Crystal & Symmetry & System & Theory & Remark & Result & experimental value \\
\hline
VZnGa2 & I-4m2 & - & PBEsol+DMFT & - & largest local d moment surviving at long times in the paramagnet 0.468 Bohr magnetons; maximum instantaneous local moment of a d shell 1.989 Bohr magnetons; quasiparticle mass enhancement 1/Z 1.431 & - \\
In2Ga3P4As & Cm & (010) face, 4.0 Å film & PBEsol & - & E_vac − E_CBM 3.7 eV & - \\
chalcopyrite ZnSiAs2 & I-42d & Te substituting for Si, 1 in 10 & mBJ & - & computed gap between the highest occupied and lowest unoccupied levels 0.665 eV & - \\
Cs2TeI4 & I4/mmm & - & HSE06 & - & average electron effective mass 0.59 m₀ & - \\
Ti2RuAl3 & P6_3/mmc & neutral Ti-site vacancy, 36-atom cell & r2SCAN+SOC & - & DOS within ~0.4 eV of E_F 0.757 states/eV per atom & - \\
Zr4CoNi & I422 & (100) face, 12.7 Å film & HSE06 & doubtful: it includes the strain energy of another functional's geometry & surface energy γ 1.9 J/m^2 & - \\
Ca5Ir3O12 & P-62m & Ca-site Cd (6-fold site), 1 in 10 & PBEsol & - & substitution energy E_sub 4.6 eV & - \\
CdHg3SeTe3 & Amm2 & neutral Se self-interstitial, 32-atom cell, from the pure elements & r2SCAN+rVV10 & - & formation enthalpy 0.9 eV & - \\
MgMnGe & - & (100) film, about 8 Å thick, with Zn for the outermost Mg & PBEsol & - & DOS within ~0.2 eV of E_F 0.549 states/eV per atom; spin polarization near the Fermi level -8.23 %; largest on-site spin moment 2.966 Bohr magnetons & - \\
SnGe4S4Se & Cm & neutral Ge vacancy (site 1 of 4), 30-atom cell & HISS & - & computed largest energy gap near the Fermi level 0.300 eV; computed gap between the highest occupied and lowest unoccupied levels 0.032 eV & - \\
ZrMo2SiC4 & P3m1 & - & HISS+SOC & - & DOS within ~0.2 eV of E_F 0.234 states/eV per atom & - \\
Y3Sc3RhPb2 & P-62m & - & optPBE-vdW & - & ΔH_f -0.6 eV/atom & - \\
RhNiSi4 & R-3m & (11-20) surface, 5.8 Å film & PBEsol & - & DOS within ~0.2 eV of E_F 0.554 states/eV per atom & - \\
OsTlO3 & R-3 & neutral Tl-on-Os antisite, 40-atom cell & r2SCAN & - & total spin moment m_s of the cell 1 Bohr magnetons & - \\
orthorhombic ZnGeN2 & Pna21 & (010) surface, 6.4 Å film & HSE06 & - & computed band gap 2.8 eV & bulk ZnGeN2 (orthorhombic, Pna21): band gap 3.3 eV \\
LaY5Al4 & P4/mmm & - & r2SCAN & - & ΔH_f -0.4 eV/atom & - \\
NaBa3Ru2O9 & P6_3/mmc & - & r2SCAN+rVV10 & not the ground state; doubtful: it includes the strain energy of another functional's geometry & ΔH_f -2.2 eV/atom & - \\
alpha-BiSeO3Cl & - & neutral Se self-interstitial, 24-atom cell & HSE06 & - & computed largest energy gap near the Fermi level 3.489 eV; computed gap between the highest occupied and lowest unoccupied levels 3.489 eV & - \\
Zr2PtPd5 & Pbam & - & r2SCAN & - & DOS within ~0.4 eV of E_F 0.610 states/eV per atom & - \\
ordered Mg0.25Zn0.75O & Cmcm & Mg-site Al, 1 in 4 & r2SCAN & - & computed largest energy gap near the Fermi level 1.880 eV; computed gap between the highest occupied and lowest unoccupied levels 0.000 eV & Mg0.25Zn0.75O (alloy, wurtzite, P63mc): band gap 3.8 eV (film, 300 K, optical absorption) \\
W3GeSi5 & Fmm2 & W-site Nb (next to 3 Ge and 7 Si), 16.7% Nb & MS-B86bl & - & DOS within ~0.4 eV of E_F 0.214 states/eV per atom & - \\
gamma-GaSe & R3m & Bi substituting for Ga (site 1 of 2), 1 in 14 & MACE-MPA-0+D3(BJ) (machine-learned potential) & - & substitution energy E_sub 1.6 eV & - \\
MgY2ScC & P4/mmm & neutral Mg-on-Y antisite, 40-atom cell, from the pure elements & WC & doubtful: it includes the strain energy of another functional's geometry & formation enthalpy 1.1 eV & - \\
Na2FeGeS4 & I-4 & - & r2SCAN & - & largest on-site spin moment 3.404 Bohr magnetons & - \\
MgHfZrPd & P4mm & (110) face, 6.9 Å film & HISS & - & electron work function 3.8 eV & - \\
Ca2ZrPd9 & P4/mmm & neutral Zr-on-Ca antisite, 24-atom cell, from the pure elements & r2SCAN+SOC & doubtful: it includes the strain energy of another functional's geometry & formation enthalpy -1.4 eV & - \\
AgTaO3 & P4/mbm & (100) face, 8.3 Å film & mTASK & - & E_vac − E_VBM 5.7 eV & - \\
Y3Rh2NiIn3 & P-62m & - & PET-OMat-S (machine-learned potential) & - & mean atomic volume 21 Å³/atom & - \\
Ca2ScBiO6 & P2_1/c & - & HSE06 & - & computed band gap 3.9 eV & - \\
Fe8Pt & I4/mmm & - & PBEsol+DMFT & - & computed band gap 0.0 eV & - \\
Sr3PdSn3Bi2 & - & (10-10) film, about 14 Å thick (on the ordered crystal's own axes) & PBEsol & - & lattice constant a 4.579 Å; unit-cell edge length b 8.123 Å; mean nearest-neighbor separation 3.021 Å; thickness between the outermost atoms 12.43 Å & - \\
ScAg2GaS4 & I-4 & neutral Ag self-interstitial, 32-atom cell & HSE06 & - & computed largest energy gap near the Fermi level 2.533 eV; computed gap between the highest occupied and lowest unoccupied levels 0.000 eV & - \\